Simulation summary

SnGeBi4Te8 (space group C2/m); rev-vdW-DF2; computed band-gap energy: 0.40 eV
SiSn (space group P1), Al substituting for Si (site 4 of 4), 1 in 16; rVV10; density of states within about 0.4 eV of the Fermi energy: 0.129 states/eV per atom
aluminium oxide (space group R3m, no. 160), (11-20) facet, 7.5 Å thick film; AM05; E_vac − E_VBM: 6.70 eV
rock salt lutetium monobismuthide, (001) facet, 12.3 Å thick film; DFT (PBEsol); density of states within about 0.2 eV of the Fermi energy: 0.157 states/eV per atom
TiMoGe2Si2 (space group F222, no. 22); DFT (PBE); mean atomic volume: 14.8 Å³/atom
NbWN2I2 (space group Cm, no. 8), 2D sheet, N = 2 layers; PBE+D3(BJ); average distance from each atom to its closest neighbor: 2.309 Å; thickness t measured between outermost atomic centres: 9.126 Å; mean layer spacing: 5.995 Å
fcc elemental silver; PET-OMat-S (machine-learned potential); mean atomic volume: 17.9 Å³/atom [experiment: volume = 17.05 Å³/atom (293 K, diffraction)]
ScCu2N2I (space group P-6m2, no. 187), neutral Sc vacancy defect, 24-atom host supercell, chemical potentials taken from the elemental phases; LAK (remark: doubtful: it includes the strain energy of another functional's geometry); defect formation enthalpy ΔH_f: 3.73 eV
wurtzite aluminium nitride (space group P63mc, no. 186), (10-10) facet, 10.8 Å thick film; hybrid DFT (HSE06); electron affinity (EA): 2.64 eV [experiment: AlN (wurtzite, P63mc): electron affinity = 1.9 eV (298 K)]
SnSiO4 (space group Pmn21); DFT (PBE); a: 2.987 Å; b-axis lattice constant: 9.188 Å; lattice parameter c: 4.475 Å; ρ_calc: 5.700 g/cm3; average distance from each atom to its closest neighbor: 1.875 Å; average distance between Si and its 6 nearest neighbours: 1.855 Å
Zn4Cd4S4Se3Te (space group Pm, no. 6); DFT (PBEsol); m_h* (harmonic average over directions): 0.240 m_e
ZrTaN2 (space group P-6m2); DFT (PBE); density of states within about 0.2 eV of the Fermi energy: 0.375 states/eV per atom; mean magnitude of the group velocity on the Fermi surface: 4.410 10⁵ m/s
HfZrCSe (space group R3m), under -2.4% of biaxial strain in the (0001) plane; DFT (PBE); density of states within about 0.4 eV of the Fermi energy: 0.312 states/eV per atom
LiFeP (space group P4/nmm), neutral Li vacancy, 24-atom cell, from the pure elements; vdW-DF-C09; defect formation enthalpy ΔH_f: 1.78 eV
WN (space group P63mc), (10-10) surface, 10.0 Å film; DFT (PBE) (remark: doubtful: it includes the strain energy of another functional's geometry); surface energy per unit area: 0.73 J/m^2
GaB3Sb2P2 (space group Cmm2, no. 35); DFT (PBEsol) (remark: doubtful: the k-mesh, or the interpolation on it, may be too coarse); Debye characteristic temperature from elastic data: 488.8 K
beta-manganese monoboride, (001) facet, 4.1 Å thick film; DFT (PBEsol) (remark: doubtful); average distance from each atom to its closest neighbor: 1.871 Å; height difference between the highest and lowest nuclei in the film: 2.939 Å; shortest interatomic distance: 1.660 Å
InI (space group Cmcm), sheet, 3 layers; DFT (PBE); E_vac − E_VBM: 4.62 eV
wurtzite magnesium selenide, (11-20) facet, 4.2 Å thick film; DFT (r2SCAN); E_vac − E_VBM: 6.71 eV
HfSi3O8 (space group Immm); DFT (PBEsol); computed band-gap energy: 3.48 eV
CuAl2-type Ta2Ni, (101) facet, 7.7 Å thick film; DFT (r2SCAN); work function φ: 4.35 eV
LaYNb2O8 (space group C2), neutral O vacancy (site 1 of 4), 24-atom cell; DFT (PBE); maximum host-atom displacement: 0.148 Å
zinc blende gallium(III) phosphide (space group F-43m, no. 216), (110) facet, 5.8 Å thick film; DFT (PBEsol); average distance from each atom to its closest neighbor: 2.337 Å; height difference between the highest and lowest nuclei in the film: 4.269 Å; shortest interatomic distance: 2.321 Å
WMo3S4Se4 (space group Pm, no. 6), neutral Mo antisite on the Se site (site 2 of 4), 24-atom host supercell, chemical potentials taken from the elemental phases; DFT (PBE) (remark: doubtful: it includes the strain energy of another functional's geometry); defect formation enthalpy ΔH_f: 4.62 eV